crystal & space group & case & functional & remark & result & lab value \\
\hline
Co2Si & Fm-3m & -2% biaxial strain in the (001) plane & r²SCAN+rVV10 & - & net magnetic moment μ 0.28 μB per atom & - \\
NaInO2 & I-42d & - & MACE-MPA-0 (machine-learned potential) & doubtful: it relaxed to a cell whose proportions differ from the given one's by over 8% & ΔHf -1.67 eV per atom & - \\
tetragonal Ir2 Ni1 W1 & I4/mmm, #139 & - & HISS & - & average volume per atom 13.4 A^3/atom & - \\
tetragonal Er1 F1 Te1 & P4/nmm, #129 & - & WC & - & calculated VBM–CBM gap 0.00 eV & - \\
tetragonal Ru2 V1 Zr1 & P4/mmm, #123 & - & optB86b-vdW & - & ΔHf -0.35 eV per atom & - \\
monoclinic Ba1 Mg1 Se1 Te1 & Pm, #6 & - & r2SCAN & - & hole effective mass (harmonic mean over directions) 0.402 m_0; maximum zone-centre phonon frequency ω_max of the modelled cell 243.6 cm-1; E_mix (ref. BaMgTe₂ and BaMgSe₂, both R3m) 25.36 meV/atom & - \\
hexagonal C1 Mg1 Ti2 & P6₃/mmc, #194 & - & PBEsol & - & bulk modulus 102 GPa & - \\
hexagonal iron monogermanide & P6/mmm, #191 & biaxially strained by +1.5% in the (10-10) plane & LAK & - & net magnetic moment μ 1.23 μB per atom & unstrained FeGe (B20, P213): saturation moment per atom = 0.5 μB (bulk, field-saturated helimagnet) \\
tetragonal Cl1 K2 O1 Rb1 & P4/mbm, #127 & - & LDA & - & hole effective mass (harmonic mean over directions) 0.997 m_0 & - \\
tetragonal Fr1 Hg1 Li1 S2 & I-4m2, #119 & - & PBEsol & - & calculated VBM–CBM gap 1.12 eV & - \\
BiSb3Se6 & Cm & - & r²SCAN+D3(BJ) & without LO-TO splitting & highest Γ-point phonon frequency 206 cm-1 & - \\
monoclinic Cl4 Na1 O1 Sb1 & C2/m, #12 & - & BEEF-vdW & without LO-TO splitting & highest Γ-point phonon frequency 735 cm-1 & - \\
tetragonal Ag1 Sn2 Sr1 Zn1 & I-4m2, #119 & - & PBEsol & - & average volume per atom 24.4 A^3/atom & - \\
SbNbO4 & Cmc21 & - & HSEsol & - & calculated VBM–CBM gap 3.24 eV & SbNbO4 (Pna21): band gap = 3.1 eV (powder, diffuse reflectance) \\
TiSi & P4/mmm & - & PET-OMat-S (machine-learned potential) & - & average volume per atom 14.5 A^3/atom & - \\
orthorhombic Ru5 Ta1 & Cmmm, #65 & - & HSE12s & - & wavenumber of the lowest-lying optical phonon at the Brillouin zone centre (negative if imaginary) 97.90 cm-1 & - \\
chalcopyrite silver thioaluminate & I-42d, #122 & (001) in-plane biaxial strain of +2.4%, no out-of-plane cell relaxation & r2SCAN & - & wavenumber of the lowest-lying optical phonon at the Brillouin zone centre (negative if imaginary) 40.10 cm-1 & - \\
SrVZnF6 & P312 & - & LDA & - & ΔHf -3.02 eV per atom & - \\
Pb6SnSe7 & I4/mmm & - & HSE06 & - & ΔHf -0.58 eV per atom & - \\
tetragonal Mg1 O2 Sn1 & I4mm, #107 & (100) in-plane biaxial strain of +1%, no out-of-plane cell relaxation & HSE06+D3 & - & calculated VBM–CBM gap 2.86 eV & - \\
rhombohedral As1 Bi1 Se3 & R3m, #160 & P = 3 GPa & r²SCAN+D3(BJ) & - & average volume per atom 24.2 A^3/atom & - \\
monoclinic Cd1 Mg5 O6 & P2/m, #10 & keeping the Mg₅ZnO₆ lattice & HSE06 & - & calculated VBM–CBM gap 4.99 eV & - \\
tetragonal Ag2 B1 Ga1 Te4 & I-4, #82 & - & PBEsol & - & average volume per atom 26.6 A^3/atom & - \\
monoclinic Hf1 Pt1 S6 Zr1 & Cm, #8 & - & r²SCAN+SOC & doubtful & hole effective mass (harmonic mean over directions) 0.706 m_0 & - \\